Calculated properties

[DFT (r2SCAN)] ZrSnS₃Te [#3], 2/2 superlattice: average volume per atom = 33 A^3/atom
[DFT (PBEsol)] ordered Rb₂K₀.₅Na₀.₅AuO [#123], 1/1 superlattice: average volume per atom = 30 A^3/atom
[DFT (PBEsol)] RuOs [#164], 2/2 superlattice: average volume per atom = 14 A^3/atom
[DFT (r2SCAN)] HfZr2MoN4 [Cm]: average volume per atom = 12 A^3/atom
[DFT (PBE)] ordered KTa₀.₅Nb₀.₅O₃ [#225], 1/1 superlattice: average volume per atom = 13 A^3/atom
[GFN1-xTB (tight binding)] ordered Ge₀.₂₅Si₀.₇₅ [#156]: average volume per atom = 23 A^3/atom
[MACE-MPA-0 (machine-learned potential)] ordered In₀.₅Ga₀.₅P [#115]: average volume per atom = 24 A^3/atom
[DFT (PBEsol)] ordered PtSSe₀.₅Te₀.₅ [#6]: average volume per atom = 19 A^3/atom
[PET-OMAD-S (machine-learned potential)] WHfO₄ [#65]: average volume per atom = 12 A^3/atom
[DFT (PBEsol)] indium(I) iodide (InI) [#63]: average volume per atom = 35 A^3/atom; vs expt.: volume 37.20 Å³/atom (diffraction)
[DFT (PBE)] CuAu-ordered In₀.₅Ga₀.₅Sb [#115]: average volume per atom = 33 A^3/atom
[PET-OMAD-S (machine-learned potential)] Ca₂Bi [#139]: average volume per atom = 32 A^3/atom; vs expt.: volume 30.71 Å³/atom (diffraction)
[DFT (LDA)] ScGaO3 [P63/mmc]: average volume per atom = 11 A^3/atom
[SevenNet-0 (machine-learned potential)] FeMnB₂ [#26]: average volume per atom = 8 A^3/atom
[EAM (force field)] FeCoNi [#107]: average volume per atom = 11 A^3/atom
[DFT (r2SCAN)] CsVI₃ [#194]: average volume per atom = 41 A^3/atom; vs expt.: volume 38.72 Å³/atom (diffraction)
[GFN1-xTB (tight binding)] tungsten disulfide (WS₂) [#194]: average volume per atom = 17 A^3/atom; vs expt.: volume 17.68 Å³/atom (diffraction)
[SevenNet-l3i5 (machine-learned potential)] ScNbRuFe [#99]: average volume per atom = 16 A^3/atom
[PET-OMat-S (machine-learned potential)] LiAg2Ge [Fm-3m]: average volume per atom = 17 A^3/atom; vs expt.: volume 15.82 Å³/atom (diffraction)
[DFT (r2SCAN)] CdO [Fm-3m]: average volume per atom = 13 A^3/atom; vs expt.: volume 12.94 Å³/atom (diffraction)
[SevenNet-l3i5 (machine-learned potential)] tungsten mononitride (WN) [#194]: average volume per atom = 10 A^3/atom; vs expt.: WN (P-6m2): volume 10.23 Å³/atom (diffraction)
[DFT (PBEsol)] ZrTaCN [#160]: average volume per atom = 11 A^3/atom
[SevenNet-l3i5 (machine-learned potential)] NaAlS₂ [#156]: average volume per atom = 24 A^3/atom
[PW91] NiAs-type molybdenum mononitride [#194]: average volume per atom = 10 A^3/atom; vs expt.: MoN (P63mc): volume 10.01 Å³/atom (diffraction)